Calculated properties

Formula & Space group & observed & Theory & Volume per atom [Å3/atom] \\
\hline
TiIrGe & Pnma & - & PBEsol & 15.0 \\
ZrW$_2$MoSe$_3$S$_5$ & Pm, No. 6 & - & rev-vdW-DF2 & 19.9 \\
BaCaLa & P4/nmm & - & r²SCAN+SOC & 47.9 \\
CoFePtNi & P2/m, No. 10 & - & EAM (force field) & 11.7 \\
Sc$_{10}$Ag$_8$SnSi & I4/mmm, No. 139 & - & PET-MAD-S 1.6 (machine-learned potential) & 20.1 \\
ZnGa$_2$Po$_3$Te & Cm, No. 8 & - & PET-MAD-S 1.6 (machine-learned potential) & 32.4 \\
SrCaZn$_2$Cl$_8$ & I$\bar{4}$, No. 82 & - & PBEsol & 23.6 \\
monoclinic Mo2ReS4Se2 & Cm & - & r²SCAN+D3(BJ) & 18.8 \\
scheelite CaWO$_4$ & - & volume = 13.03 Å³/atom (diffraction) & r²SCAN & 13.1 \\
K$_2$SrZn$_2$Se$_4$ & C2/m, No. 12 & - & r²SCAN & 28.5 \\
Sr$_2$Li$_2$CuAgO$_4$ & C2, No. 5 & - & SevenNet-0 (machine-learned potential) & 15.1 \\
2H-SiC & P6$_3$mc, No. 186 & volume = 10.34 Å³/atom (diffraction) & GFN1-xTB (tight binding) & 11.3 \\